{"formula": "ordered Mg0.4Cd0.6Se", "sg": "I-4m2, #119", "case": "bismuth-for-selenium substitution (site 1 of 3), 1 in 25", "xc": "DD-PBE0", "remark": "doubtful", "theoretical maximum bandgap in the neighbourhood of the Fermi energy [eV]": 0.917}
{"formula": "scheelite-type BaWO4", "sg": "I41/a", "case": "Ir substituting for W, 1 in 4", "xc": "LAK", "theoretical maximum bandgap in the neighbourhood of the Fermi energy [eV]": 1.648, "theoretical energy gap between occupied and unoccupied states [eV]": 0.727}
{"formula": "Zn6S3Se2Te", "sg": "Cm, #8", "case": "chlorine-for-sulfur substitution (site 2 of 3), 1 in 9", "xc": "r2SCAN meta-GGA", "theoretical maximum bandgap in the neighbourhood of the Fermi energy [eV]": 1.415, "theoretical energy gap between occupied and unoccupied states [eV]": 0.000}
{"formula": "TcCl3", "sg": "R-3m, #166", "xc": "GGA-PBEsol", "theoretical maximum bandgap in the neighbourhood of the Fermi energy [eV]": 0.749, "theoretical energy gap between occupied and unoccupied states [eV]": 0.749}
{"formula": "InGaAlP3", "sg": "P2_1, #4", "xc": "GW (G0W0 from r2SCAN)", "theoretical maximum bandgap in the neighbourhood of the Fermi energy [eV]": 2.252, "theoretical energy gap between occupied and unoccupied states [eV]": 2.252}
{"formula": "Y3ScO6", "sg": "R-3, #148", "case": "manganese-for-yttrium substitution, 16.7% Mn", "xc": "DFT-LDA", "theoretical maximum bandgap in the neighbourhood of the Fermi energy [eV]": 1.117, "theoretical energy gap between occupied and unoccupied states [eV]": 1.117}
{"formula": "K2TlInO4", "sg": "P2/m, #10", "case": "gallium-for-thallium substitution, 1 in 6", "xc": "HSE06 hybrid DFT", "theoretical maximum bandgap in the neighbourhood of the Fermi energy [eV]": 2.719, "theoretical energy gap between occupied and unoccupied states [eV]": 2.719}
{"formula": "CdZn2S3", "sg": "Cm, #8", "case": "neutral vacant sulfur site (site 6 of 6), 36-atom cell", "xc": "r2SCAN+D3(BJ)", "theoretical maximum bandgap in the neighbourhood of the Fermi energy [eV]": 2.426, "theoretical energy gap between occupied and unoccupied states [eV]": 2.426}
{"formula": "ordered BiSbSe1.5Te1.5", "sg": "C2/m, #12", "case": "neutral vacant antimony site, 30-atom cell", "xc": "CAM-B3LYP", "remark": "doubtful: the moment doesn't fit the electron count, so bands are partly filled on this k-mesh", "theoretical maximum bandgap in the neighbourhood of the Fermi energy [eV]": 0.569, "theoretical energy gap between occupied and unoccupied states [eV]": 0.000, "net spin magnetisation per cell [Bohr magnetons]": 2.5, "largest local magnetic moment (spin contribution) [Bohr magnetons]": 0.278}
{"formula": "B4PAs2Sb", "sg": "Cm, #8", "case": "sulfur-for-arsenic substitution (site 1 of 2), 1 in 12", "xc": "HSE06 hybrid DFT", "theoretical maximum bandgap in the neighbourhood of the Fermi energy [eV]": 1.277, "theoretical energy gap between occupied and unoccupied states [eV]": 0.000}
{"formula": "AlAs", "case": "tin-for-aluminum substitution, 6.25% Sn", "xc": "DFT-LDA", "theoretical maximum bandgap in the neighbourhood of the Fermi energy [eV]": 1.254, "theoretical energy gap between occupied and unoccupied states [eV]": 0.000, "experiment": "undoped AlAs (F-43m): band gap 2.16 eV"}
{"formula": "CsNiC2N2Br", "sg": "I4/mmm, #139", "case": "neutral nickel antisite on the bromine site, 28-atom cell", "xc": "r2SCAN+rVV10", "theoretical maximum bandgap in the neighbourhood of the Fermi energy [eV]": 0.551, "theoretical energy gap between occupied and unoccupied states [eV]": 0.551}
{"formula": "In5Al2NP6", "sg": "Cm, #8", "xc": "rSCAN", "theoretical maximum bandgap in the neighbourhood of the Fermi energy [eV]": 0.643, "theoretical energy gap between occupied and unoccupied states [eV]": 0.643}
{"formula": "Mg2GeO4", "sg": "I41/amd", "xc": "HSE06 hybrid DFT", "theoretical maximum bandgap in the neighbourhood of the Fermi energy [eV]": 5.211, "theoretical energy gap between occupied and unoccupied states [eV]": 5.211, "experiment": "Mg2GeO4 (spinel, Fd-3m): optical gap 5.1 eV (film, spectroscopic ellipsometry)"}
{"formula": "CaMnCl6", "sg": "C2, #5", "case": "neutral vacant chlorine site (site 2 of 3), 32-atom cell", "xc": "HSE06 hybrid DFT", "theoretical maximum bandgap in the neighbourhood of the Fermi energy [eV]": 1.683, "theoretical energy gap between occupied and unoccupied states [eV]": 1.683, "net spin magnetisation per cell [Bohr magnetons]": 13, "largest local magnetic moment (spin contribution) [Bohr magnetons]": 3.772}
{"formula": "ordered ZnS0.5Se0.5", "sg": "Cm, #8", "case": "neutral selenium antisite on the sulfur site (site 2 of 4), 32-atom cell", "xc": "TPSSh", "theoretical maximum bandgap in the neighbourhood of the Fermi energy [eV]": 2.530, "theoretical energy gap between occupied and unoccupied states [eV]": 2.530}
{"formula": "Rb2MnCl6", "sg": "Fm-3m, #225", "xc": "SCAN", "theoretical maximum bandgap in the neighbourhood of the Fermi energy [eV]": 1.446, "theoretical energy gap between occupied and unoccupied states [eV]": 1.446}
{"formula": "Sb2AsS2", "sg": "C2/m", "case": "Ca substituting for Sb (3-fold site), 1 in 12", "xc": "HSE06+D3(BJ)", "theoretical maximum bandgap in the neighbourhood of the Fermi energy [eV]": 0.705, "theoretical energy gap between occupied and unoccupied states [eV]": 0.000}
{"formula": "cubic double perovskite Sr2AlNbO6", "case": "gallium-for-aluminum substitution, 1 in 4", "xc": "AM05", "theoretical maximum bandgap in the neighbourhood of the Fermi energy [eV]": 3.079, "theoretical energy gap between occupied and unoccupied states [eV]": 3.079}
{"formula": "CsCdCl2Br", "sg": "P4/mmm", "xc": "HSE06 hybrid DFT", "theoretical maximum bandgap in the neighbourhood of the Fermi energy [eV]": 2.614, "theoretical energy gap between occupied and unoccupied states [eV]": 2.614}
{"formula": "SiC2N4", "sg": "Pn-3m, #224", "case": "beryllium-for-silicon substitution, 1 in 8", "xc": "HSE06 hybrid DFT", "theoretical maximum bandgap in the neighbourhood of the Fermi energy [eV]": 4.409, "net spin magnetisation per cell [Bohr magnetons]": 2, "largest local magnetic moment (spin contribution) [Bohr magnetons]": 0.120}
{"formula": "trirutile NiTa2O6", "case": "tin-for-tantalum substitution, 1 in 8", "xc": "RS-DDH", "remark": "doubtful", "theoretical maximum bandgap in the neighbourhood of the Fermi energy [eV]": 1.467}
{"formula": "spinel ZnGa2O4", "sg": "Fd-3m, #227", "case": "selenium-for-zinc substitution, 12.5% Se", "xc": "r2SCAN meta-GGA", "theoretical maximum bandgap in the neighbourhood of the Fermi energy [eV]": 1.457, "theoretical energy gap between occupied and unoccupied states [eV]": 1.457}
{"formula": "ordered GaP0.375As0.625", "sg": "Cm, #8", "case": "selenium-for-phosphorus substitution (site 3 of 3), 1 in 6", "xc": "rSCAN", "theoretical maximum bandgap in the neighbourhood of the Fermi energy [eV]": 1.067, "theoretical energy gap between occupied and unoccupied states [eV]": 0.000}